First-principles data

We ran mBEEF on an ultrathin sheet of ordered MoSe1.75S0.25 (R3m) (1 layer) (remark: doubtful) and found that its ionization energy is 5.6 eV.
When H substituting for F in a sheet of UO2F2 (1 in 14) is calculated with HISS, the ionization energy is 10.5 eV.
When an ultrathin sheet of Pd2GeO6 is calculated with SCAN+rVV10, the ionization energy is 8.3 eV.
We ran PBEsol on the (110) surface of chalcopyrite AgInSe2 (I-42d) (10.7 Å film) and found that its ionization energy is 5.6 eV.
We ran r2SCAN on a (110)-oriented surface of Ba2CaTeO6 (Fm-3m) (5.9 Å film) and found that its ionization energy is 5.2 eV.
When the (11-20) surface of ScSH (P-6m2) (5.2 Å film) is calculated with HSE03, the ionization energy is 5.1 eV.
We ran r2SCAN on a (100)-oriented surface of Rb4OBr2 (I4/mmm) (8.1 Å film) and found that its ionization energy is 2.2 eV.
We ran HSE06 on a (110)-oriented surface of Ta2Se3 (P21/m) (5.9 Å film) (remark: doubtful: this k-mesh is coarse for a metal) and found that its ionization energy is 4.5 eV.
When a (100)-oriented surface of α-YSF (P4/nmm) (9.3 Å film) is calculated with SG4, the ionization energy is 5.4 eV.
When a (110)-oriented surface of Cs2NaFeCl6 double perovskite (10.9 Å film) is calculated with HISS, the ionization energy is 8.0 eV.
We ran PBEsol on a thin (010)-oriented layer of HgGa2Se2 (about 9 Å thick ({11-20} on the underlying hexagonal axes)) and found that its ionization energy is 5.0 eV.
We ran r2SCAN+D3(BJ)-ATM on the (010) surface of HfVO4 (P2/c) (5.1 Å film) and found that its ionization energy is 5.5 eV.
When a (11-20)-oriented surface of KTe (P63/mmc) (11.1 Å film) is calculated with LDA, the ionization energy is 3.7 eV.
We ran TASK on an ultrathin sheet of VSe2H and found that its ionization energy is 6.0 eV.
When an ultrathin sheet of RhSbSe4 (C2/m) (4 layers) is calculated with r2SCAN, the ionization energy is 5.7 eV.
We ran TM on a (010)-oriented surface of Ca2GaGeAs (P21/m) (8.3 Å film) and found that its ionization energy is 3.7 eV.
We ran N12-SX on a (100)-oriented surface of ScBiO3 (Pnma) (8.8 Å film) and found that its ionization energy is 6.0 eV.
We ran HSEsol on a sheet of CaPb2O2Cl2 and found that its ionization energy is 6.9 eV.
When a (110)-oriented surface of sphalerite ZnTe (17.1 Å film) is calculated with HSE06@PBE, the ionization energy is 5.6 eV. In the lab, the (110) surface of ZnTe (F-43m) shows an ionisation energy of 5.75 eV ((110) face).
We ran LDA on a (110)-oriented surface of HC2N3 (Cmc21) (3.9 Å film) and found that its ionization energy is 6.7 eV.
We ran LDA on a (001)-oriented surface of SrAg2Te2 (C2/c) (13.5 Å film) and found that its ionization energy is 4.6 eV.
We ran r2SCAN on the (100) surface of Ca2GeP2 (Cmc21) (3.8 Å film) and found that its ionization energy is 3.0 eV.
When a sheet of ZrSHBr (R3m) (1 layer) is calculated with r2SCAN+D3(BJ)-ATM (remark: doubtful), the ionization energy is 7.0 eV.
When a (010)-oriented surface of Tl3SeF (P21/m) (8.5 Å film) is calculated with r2SCAN, the ionization energy is 4.5 eV.
We ran r2SCAN on a (010)-oriented surface of CsAu2P (Cmcm) (14.4 Å film) and found that its ionization energy is 3.2 eV.
We ran TM on a (110)-oriented surface of MgS2 (Pa-3) (8.6 Å film) and found that its ionization energy is 5.4 eV.
We ran HSE06 on a (100)-oriented surface of Rb2PdH4 (I4/mmm) (9.0 Å film) and found that its ionization energy is 5.4 eV.
We ran HSE06+D3 on an ultrathin sheet of HfTiS2Se2 (Pm) (2 layers) and found that its ionization energy is 6.0 eV.
When the (100) surface of ThCuAsO (P4/nmm) (7.9 Å film) is calculated with N12-SX (remark: doubtful: this k-mesh is coarse for a metal), the ionization energy is 3.0 eV.
When the (100) surface of KCd2F5 (Immm) (7.0 Å film) is calculated with HISS, the ionization energy is 9.0 eV.
When a (100)-oriented surface of YSc2N3 (Pmmn) (4.9 Å film) is calculated with HISS, the ionization energy is 3.1 eV.
When a (010)-oriented surface of CsGeTaS5 (P-1) (13.2 Å film) is calculated with SG4, the ionization energy is 4.9 eV.